Simulation summary

Q: What does vdW-DF2 give for Pt2Mg3 [P-3m1]?
A: The elastic stiffness c33 is 121.2 GPa, the elastic stiffness c44 is 32.46 GPa, the ν_VRH is 0.315, the vL (polycrystal) is 3.885 km s⁻¹, the transverse acoustic velocity vT in polycrystalline form is 2.019 km s⁻¹ and the Debye temperature from elastic constants is 248.4 K.

Q: What does PBEsol give for Al3In3As5Sb [P3m1]?
A: The reflectance at 589 nm is 41.27 %, the refractive index n (λ = 589 nm) is 4.316, the extinction coefficient at 589 nm is 1.067, the refractive index n (λ = 193 nm) is 0.966 and the extinction coefficient at 193 nm is 2.362.

Task: estimate the r2SCAN result for Ta2HfC [Cmmm] (Cmmm site ordering, fraction of unlike pairs = 67%).
Answer: unit cell dimension a 4.790 Å, unit-cell edge length b 8.673 Å, lattice parameter c 3.086 Å, crystal density 14.31 g/cm3 and mean nearest-neighbour distance 2.204 Å

Task: estimate the PBEsol result for ordered Cd0.4Zn0.6Se [I-4m2] ((001) biaxial strain, ε = +2.4%).
Answer: mh* (harmonic average over directions) 0.200 m_e, strain energy 5.153 meV/atom and average of the two in-plane principal stresses (tension taken as positive) 1.374 GPa

Task: estimate the SCAN+rVV10 result for UO3 [P6/mmm].
Answer: formation enthalpy -3.11 eV/atom
Measurements on UO3 (δ, Pm-3m) find a formation enthalpy of -1214.2 kJ/mol (298 K).

Task: estimate the r2SCAN result for Sc2O3 [P63/mmc] (using the Ga2O3 cell parameters).
Answer: theoretical direct gap Eg,dir 3.967 eV
Experimentally, unstrained Sc2O3 (Ia-3) has a band gap of 5.7 eV.

Q: What does SCC-DFTB (tight binding) give for Ag [Fm-3m] (-0.75% biaxial strain in the (111) plane)?
A: The volume is 19.1 A^3/atom.
In experiments on unstrained Ag (Fm-3m), the volume is 17.06 Å³/atom (diffraction).

Task: estimate the r²SCAN-L result for stannite SnHgCu2S4 ((001) in-plane biaxial strain of -3%, no out-of-plane cell relaxation).
Answer: strain energy 19.52 meV/atom and average of the two in-plane principal stresses (tension taken as positive) -4.936 GPa